Calculated properties

[rigid-ion Morse (force field)] tetragonal SrCu2O2 (space group I41/amd) (remark: doubtful: it relaxed to a cell whose proportions differ from the given one's by over 8%): volume = 14 Å3/atom
[r2SCAN] orthorhombic FePb (space group Cmmm): volume = 21 Å3/atom
[HSE06] orthorhombic MgAlGaO4 (space group Cmc21): volume = 9 Å3/atom
[PBEsol] Ruddlesden-Popper K3Zn2F7: volume = 14 Å3/atom [expt.: volume = 14.54 Å³/atom (diffraction)]
[vdW-DF2] orthorhombic CoNiCuIn (space group Pmmm): volume = 15 Å3/atom
[r²SCAN+D3(BJ)] orthorhombic I4BrF3 (space group Imm2): volume = 31 Å3/atom
[r²SCAN+D3(BJ)] trigonal Hf4TiS6Se4 (space group P3m1): volume = 23 Å3/atom
[rVV10] rhombohedral Ge3La2S6 (space group R3m): volume = 25 Å3/atom
[PBEsol] tetragonal Cs3VO4 (space group I-42m): volume = 25 Å3/atom
[HSE06] hexagonal AgMg5 (space group P-62m): volume = 21 Å3/atom
[PBEsol] monoclinic Rb2TlGaSe6 (space group Cm): volume = 30 Å3/atom
[vdW-DF-cx] monoclinic Nb2CP2 (space group C2/m): volume = 14 Å3/atom
[PBEsol] orthorhombic Cs2PtI2Br2 (space group Pmm2): volume = 44 Å3/atom
[PET-OMAD-S (machine-learned potential)] monoclinic MgCdHgSe3 (space group Cm): volume = 28 Å3/atom
[HSE06] cubic TaOs2In (space group Fm-3m): volume = 16 Å3/atom
[r2SCAN] orthorhombic CdSbP (space group I212121): volume = 27 Å3/atom
[WC] cubic Sc2PdAu (space group Fm-3m): volume = 18 Å3/atom
[PBEsol] tetragonal PtZn3 (space group I4/mmm): volume = 14 Å3/atom
[HSE06] orthorhombic ScGa2AlN4 (space group Cmmm): volume = 10 Å3/atom
[r2SCAN] La2Rh4Zn5In (space group Cmmm): volume = 18 Å3/atom
[PBEsol] orthorhombic RuSi (space group Cmcm): volume = 14 Å3/atom
[LDA] tetragonal In5GaS8 (space group I-4), at 8 GPa (remark: doubtful: it relaxed to a cell whose proportions differ from the given one's by over 8%): volume = 18 Å3/atom
[PET-OMAD-S (machine-learned potential)] trigonal Au2In2Sb (space group P-3m1), -4.5% [11-20] uniaxial strain: volume = 23 Å3/atom
[PET-MAD-S 1.6 (machine-learned potential)] rhombohedral Mg2Cd3Te5 (space group R-3m): volume = 28 Å3/atom